Calculated properties

PBEsol+D3(BJ) predicts that rhombohedral antimony(III) oxyfluoride in R-3m has an average volume per atom of 14.5 Å3/atom. In the lab, SbOF (Pnma) shows a volume of 16.62 Å³/atom (diffraction).